Crystal & Symmetry & Functional & Remark & Spin polarization near the Fermi level [%] & Largest on-site spin moment [μ_B] & experiment \\
\hline
UPtGa5 & #123 & WC & not the ground state; doubtful & 40.39 & 0.877 & ordered moment = 0.25 μB (for U) \\